Calculated properties

| crystal | space group | system | method | remark | volume per atom [Å³ per atom] | experiment |
|---|---|---|---|---|---|---|
| trirutile MgTa2O6 | - | -0.8% uniaxial strain along [110] | DFT (PBEsol) | - | 11.3 | unstrained MgTa2O6 (P42/mnm): volume = 11.38 Å³/atom (diffraction) |
| ordered Sn0.75Ge0.25O2 | Immm | - | r2SCAN meta-GGA | - | 11.4 | - |
| Be2HgZnTe4 | P3m1 | - | r2SCAN+D3(BJ) | - | 26.5 | - |
| LaBi2O4Br | P4/mmm | -0.8% uniaxial strain along [100] | vdW-DF3-opt1 | - | 18.2 | - |
| CdAu2Sn | Fm-3m | - | DFT (PBEsol) | - | 19.8 | - |
| Al2Ga2PAsSb2 | Amm2 | - | DFT-LDA | - | 24.5 | - |
| ZnS | R3m | +3% biaxial strain in the (0001) plane | Stillinger-Weber (force field) | - | 20.3 | unstrained ZnS (8-layer polytype, P63mc): volume = 19.71 Å³/atom (diffraction) |
| MgMn3Se3Te | P3m1 | - | DFT (PBEsol) | not the ground state | 26.4 | - |